Calculated properties

DFT-r2SCAN run on monoclinic Cu₂MgZrO₄ [P2/m, no. 10] finished: bulk modulus = 135 GPa
r2SCAN+rVV10 run on rhombohedral CuGe₃Se₄ [R3̄m, no. 166] finished: bulk modulus = 34 GPa
r2SCAN+rVV10 run on tetragonal Li₄CuGa₂AsS₈ [P4̄2m, no. 111] finished: bulk modulus = 52 GPa
DFT-r2SCAN run on SrGeO3 [Pm-3m] finished: bulk modulus = 193 GPa; vs experiment: bulk modulus 203 GPa (powder, synchrotron X-ray diffraction at 22-55 GPa)
DFT-r2SCAN run on tetragonal PdPtSe₂ [P4₂/m, no. 84] finished: bulk modulus = 114 GPa
r2SCAN+rVV10 run on cubic In₃GaBi₄ [P4̄3m, no. 215] finished: bulk modulus = 23 GPa
DFT-r2SCAN run on cubic Fe₂Pd₆B [Fm3̄m, no. 225] finished: bulk modulus = 178 GPa
DFT-r2SCAN run on Ca7CdO8 [Fm-3m] finished: bulk modulus = 120 GPa
DFT-PBEsol run on orthorhombic TaNiB [Cmcm, no. 63] finished: bulk modulus = 276 GPa
r2SCAN+U run on monoclinic Mn₃(PO₄)₂ [P2₁/c, no. 14] finished: bulk modulus = 88 GPa
DFT-r2SCAN run on HfSiSe [P4/nmm] finished: bulk modulus = 50 GPa
DFT-r2SCAN run on monoclinic K₄BaO(CN₂)₂ [C2/m, no. 12] finished: bulk modulus = 43 GPa
DFT-r2SCAN run on tetragonal Zr₂N₂Te [P4₂/nmc, no. 137] finished: bulk modulus = 119 GPa
DFT-r2SCAN run on rock-salt LaN [Fm-3m] finished: bulk modulus = 132 GPa; vs experiment: bulk modulus 135.5 GPa (powder, high-pressure XRD)
DFT-r2SCAN run on monoclinic Ti₃N₄ [C2/m, no. 12] finished: bulk modulus = 225 GPa; vs experiment: Ti3N4 (I-43d): bulk modulus 290 GPa (X-ray P-V equation of state in a diamond anvil cell)
DFT-r2SCAN run on Co2GaGe [P21] finished: bulk modulus = 176 GPa
r2SCAN+rVV10 run on tetragonal SrRuGe [P4/nmm, no. 129] finished: bulk modulus = 53 GPa
r2SCAN+rVV10 run on Be2SnSiAs4 [P2221] finished: bulk modulus = 77 GPa
DFT-r2SCAN run on FeB-type LaSi finished: bulk modulus = 70 GPa
DFT-r2SCAN run on triclinic Bi₂O₃ [P1, no. 1] finished: bulk modulus = 44 GPa; vs experiment: Bi2O3 (alpha, monoclinic, P21/c): bulk modulus 85.4 GPa (powder, 300 K, high-pressure synchrotron XRD)
r2SCAN+rVV10 run on rhombohedral NaBiTe₂ [R3̄m, no. 166] finished: bulk modulus = 32 GPa
r2SCAN+rVV10 run on orthorhombic LiBN [Immm, no. 71] finished: bulk modulus = 107 GPa
DFT-r2SCAN run on rhombohedral YZr₁₅O₁₂N₁₃ [R3, no. 146] finished: bulk modulus = 198 GPa
DFT-r2SCAN run on trigonal YAl₃S₆ [P3̄1c, no. 163] finished: bulk modulus = 15 GPa